Simulation summary

r2SCAN+rVV10 gives TeO3 (space group P6322) a density of 6.72 g/cm3, a decomposition energy ΔE_d (compound minus competing phases) of 68 meV/atom and a cohesive energy of 3.71 eV/atom. In experiments on TeO3 (α), the density is 5.08 g/cm³.
DFT-HSE06 predicts that CaAl2Si2-type BaCd2As2 (space group P-3m1) has a calculated smallest valence-to-conduction band separation at the same k-point of 0.98 eV. As measured, it has a band gap of 0.73 eV (powder, photoluminescence).
DFT-r2SCAN predicts that distorted infinite-layer CaFeO2 has a current spin polarization along the optimal direction of 0.0 %, a largest altermagnetic band splitting of 0.00 eV, an average AM spin splitting of 0.000 eV and an altermagnetic (AM) stabilisation energy ΔE = min(E_non-AM) − min(E_AM) of -26.4 meV per magnetic atom.
DFT-PBE gives Zr2Al (space group I4/mmm) a ΔH_f of -0.28 eV/atom.
DFT-PBE gives BaZn(SeO3)2 (space group P-1) a ΔH_f of -1.47 eV/atom.
DFT-r2SCAN predicts that brannerite-type CdV2O6 (space group C2/m) has a density of 4.80 g/cm3, a decomposition energy ΔE_d (compound minus competing phases) of -12 meV/atom and a cohesive energy of 5.35 eV/atom. Experiment gives it a density of 4280 kg/m³.
the learned potential PET-OMATPES, at its own relaxed structure and not DFT's gives CaMnSiTe4 (space group I-4) a volume after relaxation with a machine learning potential of 32.14 Å3/atom, a formation energy from a machine learning potential at its own optimized geometries of -0.722 eV/atom and an energy relative to competing phases from a machine-learning potential at its own optimized geometries of 70 meV/atom.
HSE06+D3 gives Tl2Hg3Se3S (space group Cc) a calculated smallest valence-to-conduction band separation at the same k-point of 2.03 eV, a density of 9.07 g/cm3 and a decomposition energy ΔE_d (compound minus competing phases) of 2 meV/atom.
DFT-r2SCAN predicts that Sc3Ni7Si5 (space group Fmm2) has a magnetization M of 0.00 μB per atom.
r2SCAN with independent particles and HSE06's gap, where absorption reaches 1 per μm gives Li2C2O4 (space group P-1) (gap: HSE06, wavelength: 589, thickness: 500) (remark: by direct transitions alone, 0.36 eV above the indirect gap) an absorption onset (α = 1 μm⁻¹) of 5.48 eV.
DFT-r2SCAN predicts that spinel CdIn2S4 has a reaction energy for loss of solid sulfur of 1.26 eV per S atom and a first-step mass loss due to S release of 6.8 %.
r2SCAN+rVV10 predicts that NiTa2SeS4 (space group Cmcm) has an atomic volume of 20.1 Å3/atom.